Computed values

Formula; Space group; System; Theory; Result; measured
CdO; P3m1; at 300 K; r²SCAN; "frequency below which heat is carried in 100 nm grains (50%) 66 cm-1; frequency below which heat is carried in 100 nm grains (90%) 155 cm-1"; -
Mn3PSe8; No. 166; -; r²SCAN+rVV10; "rms displacement along one axis at 0 K (Mn) 0.042 Å; rms displacement along one axis at 0 K (P) 0.050 Å; rms displacement along one axis at 0 K (Se) 0.042 Å"; -
PbZnF6; R-3; -; r²SCAN; volume 13.8 Å³/atom; volume 13.86 Å³/atom (diffraction)
NaLiNb2O4; No. 164; 300 K; r²SCAN; "median free path (heat carriers) 25 nm; median speed (heat carriers) 4.2 km/s; median lifetime (heat carriers) 5.8 ps"; -